We ran GFN1-xTB (tight binding) on ordered WSe₀.₂₅S₁.₇₅ in #8 ((100)-plane biaxial strain: -3%, cell clamped out of plane) (remark: doubtful: it relaxed to a cell whose proportions differ from the given one's by over 8%) and found that its theoretical min. direct gap is 1.646 eV.
When NaBiTi2O6 in P4mm is calculated with DFT (PBEsol) (remark: doubtful: it relaxed to a cell whose proportions differ from the given one's by over 8%), the theoretical min. direct gap is 2.361 eV. In experiments on Bi0.5Na0.5TiO3 (rhombohedral perovskite, R3c), the band gap is 3.3 eV.
We ran r2SCAN meta-GGA on Cd2SeTe in Pmn21 (+6.75% shear strain between [001] and [100]) and found that its theoretical min. direct gap is 0.777 eV.
We ran HSE06 hybrid DFT on rutile-type ZrO2 in P42/mnm and found that its theoretical min. direct gap is 5.288 eV. Experiment gives ZrO2 (monoclinic, P21/c) a smallest direct gap of 5.3 eV (electron energy loss spectroscopy).
We ran DFT (PBE) on an ultrathin sheet of MgSnBr₆ and found that its theoretical min. direct gap is 2.120 eV.
When YScTa2O8 in P2 (+1.6% biaxial strain in the (001) plane, other dimensions held) is calculated with DFT (PBEsol), the theoretical min. direct gap is 4.076 eV.
When cubic lanthanum aluminate in #221 (under uniaxial strain of +1.5% in the [110] direction) is calculated with GW (G₀W₀@PBE), the theoretical min. direct gap is 4.743 eV. Experimentally, unstrained LaAlO3 (R-3c) has a band gap of 5.6 eV (single crystal, optical measurement).
We ran HSE06@PBE on W2MoO9 in Cmmm (-4.5% biaxial strain in the (001) plane, other dimensions held) and found that its theoretical min. direct gap is 2.800 eV.
We ran r²SCAN+D3(BJ) on zinc-blende ZnTe and found that its theoretical min. direct gap is 1.944 eV. When it is measured, the band gap is 2.2 eV (approximate).
When wurtzite gallium nitride in #186 is calculated with revTPSS, the theoretical min. direct gap is 1.705 eV. Experimentally, GaN (P63mc) has a band gap of 3.4 eV (wurtzite, at Γ).
When HfTi3O8 in C2/m is calculated with DFT (PBE), the theoretical min. direct gap is 1.948 eV.
We ran DFT-LDA on ordered GaTe₀.₅Se₀.₅ in #186 and found that its theoretical min. direct gap is 0.303 eV. As measured, GaTe0.5Se0.5 (alloy, monoclinic, C2/m) has a band gap of 1.8 eV (nanostructure, photoluminescence).
When Ba3WS6 in Fm-3m (at 3 GPa) is calculated with r2SCAN meta-GGA, the theoretical min. direct gap is 0.334 eV.
When BaLiTeF in #129 is calculated with HSE03, the theoretical min. direct gap is 3.206 eV.
When cubic cesium lead bromide (P = 3 GPa) is calculated with GW (G₀W₀@PBE), the theoretical min. direct gap is 1.848 eV.
We ran HSEsol on Mg3PAs in Pmm2 (+3% biaxial strain in the (010) plane) and found that its theoretical min. direct gap is 1.868 eV.
We ran RPBE on InAlN2 in P3m1 and found that its theoretical min. direct gap is 0.718 eV. Measurements on Al0.5In0.5N (alloy, wurtzite, P63mc) find an optical gap of 2.56 eV (film, sputtered on sapphire, degenerate n-type 10^20-10^21 cm-3, Burstein-Moss shifted).
We ran GLLB-SC on high quartz (silica) ((0001) biaxial strain, ε = -3%) and found that its theoretical min. direct gap is 9.693 eV. As measured, unstrained SiO2 (P42/mnm) has an optical gap of 8.75 eV (single crystal, 290 K, optical absorption threshold).
We ran GW (G₀W₀@PBEsol) on GaBP₂ in #115 (cell parameters taken from AlBP₂) and found that its theoretical min. direct gap is 1.452 eV.
We ran GW (G₀W₀@PBE) on wurtzite Si₀.₅Ge₀.₅ in #186 ((0001) biaxial strain, ε = -1.6%) and found that its theoretical min. direct gap is 1.220 eV.
When SnSi₂O₆ in #21 is calculated with mBJ, the theoretical min. direct gap is 5.538 eV.
We ran DFT (PBE) on Mg₂TiSiO₆ in #146 (under uniaxial strain of -1% in the [11̄00] direction) and found that its theoretical min. direct gap is 3.426 eV.
We ran DFT (PBEsol) on Sn₂GeSiO₈ in #10 ((001)-plane biaxial strain: +2.25%, cell clamped out of plane) and found that its theoretical min. direct gap is 0.579 eV.
When HgZnS2 in Cm (+1.5% uniaxial strain along [010]) is calculated with SCAN, the theoretical min. direct gap is 0.795 eV.
We ran HSE06@PBE on LaYAl₂O₆ in #155 ((0001) biaxial strain, ε = -0.5%) and found that its theoretical min. direct gap is 6.711 eV.
We ran PBE0@PBE on MgAl₄GeN₆ in #8 and found that its theoretical min. direct gap is 5.292 eV.
When ordered CdS₀.₅Se₀.₅ in #156 (P = 1 GPa) is calculated with DFT (PBEsol), the theoretical min. direct gap is 0.692 eV.
When K₄BePAs in #160 is calculated with HSE06@PBE, the theoretical min. direct gap is 1.619 eV.
When Mg₂ZnO₃ in #164 ((0001)-plane biaxial strain: +2%, cell clamped out of plane) is calculated with DFT-LDA, the theoretical min. direct gap is 3.181 eV.
We ran DFT (PBE) on SrSeO₄ (strontium selenate) in #216 and found that its theoretical min. direct gap is 2.943 eV.
When an ultrathin sheet of Sn₂ZrS₆ (cell parameters taken from Sn₂GeS₆) is calculated with HSE06 hybrid DFT, the theoretical min. direct gap is 2.122 eV.
We ran HSE06 hybrid DFT on a sheet of InGaS2 (-1% biaxial strain in its plane) and found that its theoretical min. direct gap is 3.436 eV.